Simulation summary

[DFT-r2SCAN] wurtzite AlN with Y on 25% of the cation sites, with the dopants confined to every second basal plane, stress-free, Al36Y12N48 cell (remark: not checked against measurements): lattice constant a = 3.284 Å, lattice constant c = 5.199 Å
[DFT-r2SCAN] wurtzite Al0.83Sc0.17N with La on 12.5% of the cation sites, stress-free, one quasi-random Al34Sc8La6N48 cell (remark: not checked against measurements): lattice constant a = 3.300 Å, lattice constant c = 5.144 Å
[DFT-PBEsol] CrB-type ZrAl in Cmcm, no. 63: lattice constant a = 3.3218 Å, lattice constant b = 10.8517 Å, lattice constant c = 4.2612 Å [lab value: a = 3.359, b = 10.887, c = 4.274 Å (polycrystal, X-ray powder films, on the paper's own axes)]
[r2SCAN+rVV10] HfO2 (Pca2₁) doped with Ce at 12.5% of the cation sublattice, (111) film at +2% biaxial strain, one quasi-random Hf28Ce4O64 cell (remark: not checked against measurements): lattice constant a = 5.318 Å, lattice constant b = 5.118 Å, lattice constant c = 5.141 Å
[DFT (LDA)] wurtzite AlN with Zn on 8.33% of the cation sites and Si on 8.33% of the cation sites, (0001) film at +1% biaxial strain, one quasi-random Al40Zn4Si4N48 cell (remark: not checked against measurements): lattice constant a = 3.115 Å, lattice constant c = 4.926 Å
[DFT (LDA)] anatase-structured TiO2, (001) film at +0.5% biaxial strain, space group I41/amd, the ideal anatase cell's axes a ≤ b (remark: not checked against measurements): lattice constant a = 3.761 Å, lattice constant b = 3.761 Å, lattice constant c = 9.388 Å, volume per formula unit = 33.20 Å³
[DFT-PBEsol] Pb-substituted Ruddlesden-Popper Sr3Ti2O7 (4 Pb on Sr sites per 2 f.u.), lowest arrangement found, stress-free, space group P-1, the ideal Ruddlesden-Popper cell's axes a ≤ b (remark: not checked against measurements; functionals give different space groups): lattice constant a = 3.876 Å, lattice constant b = 4.033 Å, lattice constant c = 20.422 Å, volume per formula unit = 158.74 Å³, mean bond angle at the anions that join octahedra = 170.8 degrees, largest deviation of a cell angle from 90° = 6.1 degrees
[DFT (LDA)] cubic zinc-blende GaN with 16.7% of the cations substituted by Zn and 8.33% by Ta, stress-free, one quasi-random Ga36Zn8Ta4N48 cell (remark: not checked against measurements): lattice constant a = 4.500 Å
[DFT (LDA)] perovskite SrTiO3:Ce (1 Ce_Ti per 8 f.u.), stress-free, space group R3, pseudocubic axes a ≤ b ≤ c (remark: not checked against measurements): lattice constant a = 3.915 Å, lattice constant b = 3.915 Å, lattice constant c = 3.915 Å, volume per formula unit = 59.99 Å³, mean bond angle at the anions that join octahedra = 162.4 degrees, largest deviation of a cell angle from 90° = 0.2 degrees
[DFT-HSE06] wurtzite Al0.67Sc0.33N with Gd on 8.33% of the cation sites, stress-free, one quasi-random Al28Sc16Gd4N48 cell (remark: not checked against measurements): lattice constant a = 3.329 Å, lattice constant c = 5.046 Å
[DFT-HSE06] AlN (wurtzite), Mg content 12.5% and Sn content 12.5% of cation sites, stress-free, one quasi-random Al36Mg6Sn6N48 cell (remark: not checked against measurements): lattice constant a = 3.185 Å, lattice constant c = 5.081 Å
[DFT (LDA)] wurtzite GaN with Be on 12.5% of the cation sites and compensating vacancies on 4.17% of the N sites, stress-free, one quasi-random Ga42Be6N46 cell (remark: not checked against measurements): lattice constant a = 3.127 Å, lattice constant c = 5.095 Å
[DFT-r2SCAN] CsCl-type MgRh in Pm-3m, no. 221: lattice constant a = 3.090 Å [lab value: a = 3.099 Å (CsCl type, 298 K)]
[DFT-PBEsol] zinc blende Al0.75Sc0.25N doped with 16.7% Gd on the cation sites, stress-free, one quasi-random Al28Sc12Gd8N48 cell (remark: not checked against measurements): lattice constant a = 4.640 Å
[DFT-r2SCAN] wz-Al0.67Sc0.33N with a cation-site Y concentration of 2.08%, stress-free, one quasi-random Al31Sc16YN48 cell (remark: not checked against measurements): lattice constant a = 3.279 Å, lattice constant c = 5.020 Å
[DFT (LDA)] ZrO2 (Pca2₁) doped with Ce at 12.5% of the cation sublattice, (111) film at +2% biaxial strain, one quasi-random Zr28Ce4O64 cell (remark: not checked against measurements): lattice constant a = 5.282 Å, lattice constant b = 5.111 Å, lattice constant c = 5.125 Å
[DFT-HSE06] layer-doped Pca21 HfO2 (Sr cation fraction 6.25%, adjacent cation planes parallel to the ab plane filled in succession, charge compensated by vacancies on 3.12% of the O sublattice), stress-free, Hf30Sr2O62 cell (remark: not checked against measurements): lattice constant a = 5.253 Å, lattice constant b = 5.059 Å, lattice constant c = 5.112 Å
[r2SCAN+rVV10] perovskite SrTiO3 with 1 Al for Ti and 1 Ta for Ti in 8 formula units, lowest arrangement found, stress-free, space group Pm, pseudocubic axes a ≤ b ≤ c (remark: not checked against measurements): lattice constant a = 3.889 Å, lattice constant b = 3.889 Å, lattice constant c = 3.906 Å, volume per formula unit = 59.08 Å³, mean bond angle at the anions that join octahedra = 173.0 degrees
[r2SCAN+rVV10] wurtzite AlN with Mg on 8.33% of the cation sites and Si on 8.33% of the cation sites, (0001) film at -3% biaxial strain, one quasi-random Al40Mg4Si4N48 cell (remark: not checked against measurements): lattice constant a = 3.016 Å, lattice constant c = 5.065 Å
[DFT-r2SCAN] purple gold (AuAl2): lattice constant a = 6.0121 Å [lab value: a = 6.012 Å (fluorite)]
[DFT-PBEsol] Zn-substituted polar orthorhombic Hf0.5Zr0.5O2 with Zn on 3.12% of cation sites and 1.56% of the O sites vacant to compensate it, (001) film at -2% biaxial strain, one quasi-random Zr16Hf15ZnO63 cell (remark: not checked against measurements): lattice constant a = 5.131 Å, lattice constant b = 4.932 Å, lattice constant c = 5.138 Å
[DFT-r2SCAN] polar orthorhombic Pca2_1 phase of HfO2 with 12.5% of its cations replaced by La clustered on neighbouring sites and 3.12% of its O sites vacant for charge compensation, stress-free, Hf28La4O62 cell (remark: not checked against measurements; the polar phase is strongly distorted): lattice constant a = 5.266 Å, lattice constant b = 5.127 Å, lattice constant c = 5.179 Å
[DFT (LDA)] Al/Ta co-substituted Pca2₁ HfO2 (Al on 6.25% of cation sites, Ta on 6.25% of cation sites), (001) film at -2% biaxial strain, one quasi-random Hf28Al2Ta2O64 cell (remark: not checked against measurements): lattice constant a = 5.075 Å, lattice constant b = 4.842 Å, lattice constant c = 5.045 Å
[DFT-HSE06] GaN (wurtzite), Ca content 4.17% and Hf content 4.17% of cation sites, stress-free, one quasi-random Ga44Ca2Hf2N48 cell (remark: not checked against measurements): lattice constant a = 3.227 Å, lattice constant c = 5.208 Å
[DFT-HSE06] La–Ga co-doped polar o-phase ZrO2 (Pca2_1) with La on 6.25% and Ga on 6.25% of cation sites, compensated by vacancies on 3.12% of O sites, stress-free, one quasi-random Zr28La2Ga2O62 cell (remark: not checked against measurements; the polar phase is strongly distorted): lattice constant a = 5.286 Å, lattice constant b = 5.089 Å, lattice constant c = 5.123 Å
[DFT-PBEsol] perovskite SrTiO3/CaTiO3 (111) superlattice, 3 and 1 cation planes in turn, stress-free, space group R3, pseudocubic axes a ≤ b ≤ c (remark: not checked against measurements): lattice constant a = 3.877 Å, lattice constant b = 3.877 Å, lattice constant c = 3.877 Å, volume per formula unit = 58.29 Å³, mean bond angle at the anions that join octahedra = 164.9 degrees
[DFT-r2SCAN] Hf0.5Zr0.5O2 (polar orthorhombic, No. 29) doped with Al on 3.12% of cation sites and F on 1.56% of anion sites, stress-free, one quasi-random Zr16Hf15AlO63F cell (remark: not checked against measurements): lattice constant a = 5.273 Å, lattice constant b = 5.040 Å, lattice constant c = 5.076 Å
[RPBE] lithium-intercalated graphite (LiC6): lattice constant a = 4.3426 Å, lattice constant c = 3.8658 Å [lab value: a = 4.305 Å (X-ray powder diffraction)]
[r2SCAN+rVV10] HfO2 (Pca2₁) doped with Ce at 6.25% of the cation sublattice, (001) film at -2% biaxial strain, one quasi-random Hf30Ce2O64 cell (remark: not checked against measurements): lattice constant a = 5.147 Å, lattice constant b = 4.945 Å, lattice constant c = 5.143 Å
[DFT (LDA)] layered hexagonal Al0.75Sc0.25N, held flat, with Zr substituted on 18.8% of cation sites and 6.25% of cation sites left vacant for charge compensation, stress-free, one quasi-random Al24Sc12Zr9N48 cell (remark: not checked against measurements): lattice constant a = 3.473 Å, lattice constant c = 4.350 Å
[DFT-r2SCAN] Al–Ti co-doped polar o-phase HfO2 (Pca2_1) with Al on 6.25% and Ti on 3.12% of cation sites, compensated by vacancies on 1.56% of O sites, stress-free, one quasi-random Hf29Al2TiO63 cell (remark: not checked against measurements): lattice constant a = 5.250 Å, lattice constant b = 4.997 Å, lattice constant c = 5.044 Å
[DFT-HSE06] Sb-substituted polar orthorhombic Hf0.5Zr0.5O2 with Sb on 6.25% of cation sites and 1.56% of the O sites vacant to compensate it, stress-free, one quasi-random Hf15Zr15Sb2O63 cell (remark: not checked against measurements): lattice constant a = 5.285 Å, lattice constant b = 5.056 Å, lattice constant c = 5.091 Å